DFT results

Within PBE+D3(BJ), ordered W0.5Mo0.5Te2 [P21/m] (+1.5% axial strain in the [100] direction) is found to have a cell volume per atom of 25 Å^3/atom.
Within PET-OMAD-S (machine-learned potential), AgLiS [Cmcm] (+2% (010) biaxial strain) is found to have a cell volume per atom of 18 Å^3/atom.
Within PBEsol, alpha-CsSnI3 (-0.8% axial strain in the [001] direction) is found to have a cell volume per atom of 46 Å^3/atom. In experiments on unstrained CsSnI3 (Pnma), the volume is 43.59 Å³/atom (300 K, diffraction).
Within PBEsol, RhCoNi2 [C2/m] is found to have a cell volume per atom of 11 Å^3/atom.
Within Tersoff (force field), Si7C [P-43m] (+1% axial strain in the [001] direction) is found to have a cell volume per atom of 17 Å^3/atom.
TaSiGe2 [P-4m2] was studied in LDA (remark: doubtful: the cell isn't fully relaxed), where its cell volume per atom equals 23 Å^3/atom.
ScTaNb2Mn2 [Imm2] (at 15 GPa) was studied in PET-OMAD-S (machine-learned potential), where its cell volume per atom equals 15 Å^3/atom.
Within PBE, Nb5MoC3B3 [P3m1] (at 5 GPa) is found to have a cell volume per atom of 11 Å^3/atom.
Within PBE, Ga2AsN [R3m] is found to have a cell volume per atom of 17 Å^3/atom.
AlNbO4 [Pbcn] (-1.2% (001) biaxial strain) was studied in r2SCAN, where its cell volume per atom equals 10 Å^3/atom.
Within PBE, NaLiClBr [R3m] (at 0.5 GPa) is found to have a cell volume per atom of 22 Å^3/atom.
Within PET-OMat-S (machine-learned potential), Mn3SnN [R-3m] (remark: doubtful) is found to have a cell volume per atom of 12 Å^3/atom.
Ti3Mo2Cu5 [P3m1] (at 5 GPa) was studied in PBEsol, where its cell volume per atom equals 13 Å^3/atom.
TiNbCu4 [F-43m] was studied in MACE-MPA-0 (machine-learned potential), where its cell volume per atom equals 14 Å^3/atom.
Within rigid-ion Morse (force field), Ba2SnTiO6 [P4/mmm] (+0.5% (110) biaxial strain) is found to have a cell volume per atom of 14 Å^3/atom.
Within AM05, ordered Al0.75In0.25P [Amm2] (+1.5% axial strain in the [100] direction) is found to have a cell volume per atom of 22 Å^3/atom.
B2 IrGa was studied in r2SCAN, where its cell volume per atom equals 14 Å^3/atom. In the lab, IrGa (Pm-3m) shows a volume of 13.55 Å³/atom (diffraction).
Within MACE-MPA-0 (machine-learned potential), Ge2Sb2Se5 [Cm] (+0.8% (010) biaxial strain) is found to have a cell volume per atom of 29 Å^3/atom.
Within PBEsol, wurtzite AlN [P63mc] is found to have a cell volume per atom of 10 Å^3/atom. When it is measured, the volume is 10.43 Å³/atom (diffraction).
Within PBE, Ga2NP [P3m1] is found to have a cell volume per atom of 16 Å^3/atom.
GeAs2S2Te2 [Imm2] (at 3 GPa) was studied in r2SCAN, where its cell volume per atom equals 24 Å^3/atom.
Within PET-OMat-S (machine-learned potential), Al3P2As [Imm2] (-0.75% uniaxial strain along [001]) is found to have a cell volume per atom of 22 Å^3/atom.
Within r2SCAN, Ga2Al3P4As [Imm2] is found to have a cell volume per atom of 21 Å^3/atom.
Pb7SnS4Se4 [Cmmm] was studied in PBE, where its cell volume per atom equals 28 Å^3/atom.
Within optB88-vdW, α-PbO2-type SnO2 [Pbcn] is found to have a cell volume per atom of 12 Å^3/atom. Experimentally, SnO2 (P42/mnm) has a volume of 11.91 Å³/atom (diffraction).
Within PBEsol, Nb2O5 [P2/m] is found to have a cell volume per atom of 14 Å^3/atom. Experiment gives Nb2O5 (C2/c) a volume of 11.91 Å³/atom (diffraction).
Within r2SCAN, TiV4Si3 [I4/mcm] (+1.2% (001) biaxial strain) is found to have a cell volume per atom of 13 Å^3/atom.
Within MACE-MPA-0 (machine-learned potential), defect chalcopyrite CdGa2Se4 [I-4] is found to have a cell volume per atom of 27 Å^3/atom. In the lab, CdGa2Se4 (I-4) shows a volume of 25.28 Å³/atom (diffraction).
Within PBEsol, hcp Hf [P63/mmc] is found to have a cell volume per atom of 22 Å^3/atom. In experiments on it, the volume is 22.35 Å³/atom (diffraction).
NiZnInBi [P3m1] (+1% (0001) biaxial strain) was studied in PBEsol, where its cell volume per atom equals 20 Å^3/atom.
Within PBEsol, Ruddlesden-Popper Sr2SnO4 [I4/mmm] (+1.6% (110) biaxial strain) is found to have a cell volume per atom of 15 Å^3/atom.
TiOsTe [F-43m] was studied in MACE-MPA-0 (machine-learned potential), where its cell volume per atom equals 19 Å^3/atom.